Q: What does SevenNet-0 (machine-learned potential) give for SnSi2Ge3 (space group #44) (+2.4% biaxial strain parallel to (001))?
A: The volume is 25 Å³ per atom.

Q: What does MACE-MPA-0 (machine-learned potential) give for LaYAl2O6 (space group #121) (under an applied pressure of 3 GPa)?
A: The volume is 11 Å³ per atom.

Task: estimate the MACE-MPA-0 (machine-learned potential) result for SrAg4SnO4 (space group #5).
Answer: volume 19 Å³ per atom

Task: estimate the MACE-MPA-0 (machine-learned potential) result for AlInO3 (space group #161) (under an applied pressure of 10 GPa).
Answer: volume 10 Å³ per atom

Q: What does MACE-MPA-0 (machine-learned potential) give for HfZrTi2O8 (space group #10)?
A: The volume is 10 Å³ per atom.

Task: estimate the SevenNet-l3i5+D3(BJ) (machine-learned potential) result for Al5P2As2Sb (space group #44).
Answer: volume 23 Å³ per atom

Task: estimate the DFT-PBEsol result for MnZn3 (space group #123) (-0.8% biaxial strain parallel to (001)).
Answer: volume 13 Å³ per atom
Experiment gives unstrained MnZn3 (Pm-3m) a volume of 14.38 Å³/atom (diffraction).

Q: What does DFT-PBE give for NiAg2Al3 (space group #123)?
A: The volume is 15 Å³ per atom.